Compound, Symmetry, experiment, Method, Remark, Result
cubic CsClO4, -, -, DFT-HSE06, -, calculated minimum direct energy gap 7.39 eV
BaMg5Sb4 (barium magnesium antimonide), I-4m2, -, HSEsol, -, calculated minimum direct energy gap 1.15 eV; bandgap calculated with spin–orbit coupling (SOC) 0.98 eV; volumetric mass density 4.20 g cm⁻³; ΔE vs. competing phases 36 meV atom⁻¹
Rb3TaSe4, I-43m, -, DFT-PBE, -, calculated minimum direct energy gap 2.12 eV
Y4C3, I-43d, -, r2SCAN+rVV10, -, calculated minimum direct energy gap 0.73 eV
SrMnHf2O6, Cmcm, -, r2SCAN+U, -, calculated minimum direct energy gap 3.91 eV
KAu2SbP2, C2/c, -, DFT-HSE06, -, calculated minimum direct energy gap 1.39 eV
WSeS, P-3m1, "WSeS (alloy, P63/mmc): optical gap 1.77 eV (1 layer, micro-photoluminescence peak)", DFT-HSE06, -, calculated minimum direct energy gap 2.11 eV
SiP, C2/m, SiP (Cmc21): band gap 1.71 eV, DFT-HSE06, -, calculated minimum direct energy gap 1.69 eV
Li2ZnO2 (lithium zinc oxide), P2/m, -, r2SCANh, -, calculated minimum direct energy gap 3.90 eV; volumetric mass density 3.92 g cm⁻³; ΔE vs. competing phases 80 meV atom⁻¹
intermetallic CsK2Bi, F-43m, -, DFT-HSE06, -, calculated minimum direct energy gap 0.87 eV
Cs3Cr4O12 (cesium chromium oxide), R3, -, r2SCAN+rVV10, -, calculated minimum direct energy gap 2.16 eV
BiCoO4 (bismuth cobalt oxide), Imma, -, r2SCAN+U, -, calculated minimum direct energy gap 0.94 eV
PdTeBr8, C2/m, -, DFT-HSE06, -, calculated minimum direct energy gap 1.57 eV
defect chalcopyrite CdGa2S4, I-4, "smallest direct gap 3.25 eV (thiogallate, 300 K, forbidden transition, optical)", DFT-HSE06, -, calculated minimum direct energy gap 3.37 eV
BiVO3 (bismuth vanadium oxide), Cc, -, PBE+U, -, calculated minimum direct energy gap 1.15 eV
CdCl2-type NiI2, -, "NiI2 (P-3m1): band gap 1.76 eV (film, 2 layers, 2 K, scanning tunnelling spectroscopy)", DFT-HSE06, -, calculated minimum direct energy gap 2.52 eV
Tl2AgGaF6 (thallium silver gallium fluoride), C2/m, -, DFT-HSE06, -, calculated minimum direct energy gap 4.69 eV
Ra3TeF4, P4/mmm, -, r2SCANh, -, calculated minimum direct energy gap 3.22 eV; volumetric mass density 6.95 g cm⁻³; ΔE vs. competing phases 2 meV atom⁻¹
Th2O2NH, P-4m2, -, DFT-HSE06, -, calculated minimum direct energy gap 4.17 eV
hexagonal Sm2O3, P-3m1, "Sm2O3 (cubic, Ia-3): band gap 5.0 eV", DFT-HSE06, 4f levels left out, calculated minimum direct energy gap 5.90 eV
Na2NiAs2 (sodium nickel arsenide), Cmcm, -, DFT-HSE06, -, calculated minimum direct energy gap 1.75 eV
Mn2AlO2(PO4), C2, -, r2SCAN+U, -, calculated minimum direct energy gap 2.72 eV
double perovskite Ca2ScNbO6, -, -, DFT-r2SCAN, -, calculated minimum direct energy gap 3.84 eV
InGeTe3, P-31m, -, DFT-HSE06, -, calculated minimum direct energy gap 1.30 eV
NaZnP (sodium zinc phosphide), R3m, -, r2SCAN+rVV10, -, calculated minimum direct energy gap 1.12 eV
Mg3V2O5 (magnesium vanadium oxide), P21/m, -, DFT-r2SCAN, -, calculated minimum direct energy gap 2.01 eV
Sr2HfO4, Pbam, -, DFT-HSE06, -, calculated minimum direct energy gap 5.00 eV
CsGeBr3, Ama2, -, DFT-HSE06, -, calculated minimum direct energy gap 4.27 eV
LiHoS2 (lithium holmium sulfide), R-3m, -, DFT-HSE06, 4f levels left out, calculated minimum direct energy gap 3.90 eV
LaScS4 (lanthanum scandium sulfide), P21, -, DFT-HSE06, -, calculated minimum direct energy gap 1.76 eV
TlVO3, Pbcm, -, DFT-HSE06, -, calculated minimum direct energy gap 4.08 eV
Cu2ZnB2S5, P21, -, DFT-HSE06, -, calculated minimum direct energy gap 2.07 eV